First-principles data

formula  space group  case  observed  method  result
MgCdTe2  P4/mmm  -1.5% uniaxial strain along [001]  -  LDA  density of states within about 0.2 eV of the Fermi level 0.267 states/eV per atom; mean Fermi velocity 4.877 10⁵ m/s; energy relative to the unstrained cell 1.630 meV/atom; uniaxial stress, positive in tension -1.436 GPa
La4Zr3O12  No. 148  -1% biaxial strain in the (0001) plane  -  MACE-MPA-0 (machine-learned potential)  energy relative to the unstrained cell 2.696 meV/atom; mean in-plane stress, positive in tension -3.052 GPa
Bi3SbSeTe5  No. 8  -  -  r2SCAN  volume 34.7 Å³/atom
InGa2As3  No. 156  -  -  LDA  bulk modulus 67 GPa
CoRhNiAl3  No. 156  -  -  PBE  density of states within about 0.2 eV of the Fermi level 0.636 states/eV per atom; spin polarisation near the Fermi level -2.70 %; largest spin moment on one atom 0.341 μB
stannite-type copper zinc tin sulphide  -  +0.8% uniaxial strain along [001]  unstrained Cu2ZnSnS4 (I-4): volume 20.02 Å³/atom (293 K, diffraction)  MACE-MPA-0+D3(BJ) (machine-learned potential)  volume 19.6 Å³/atom
InAlAsSb  No. 25  +1% biaxial strain in the (001) plane  -  PBEsol  energy relative to the unstrained cell 1.336 meV/atom; mean in-plane stress, positive in tension 0.727 GPa
ordered Ge0.25Si0.75O2  No. 71  +4.5% shear strain between [010] and [001]  -  r2SCAN  mean electron mass 0.40 m_e
Ge11Si3  Cm  -  -  PBE  calculated smallest direct gap 0.674 eV
LaYSc2O6  P-3m1  +2% biaxial strain in the (10-10) plane  -  PBE  volume 14.8 Å³/atom
scheelite-type NaO4I  No. 88  at 6 GPa  -  PBE  change in volume -14.01 %
orthorhombic NiGe  Pnma  -1.6% biaxial strain in the (100) plane  -  PBEsol  longest distance from Ge to its first shell of neighbours 2.466 Å; strain normal to the (100) plane 1.845 %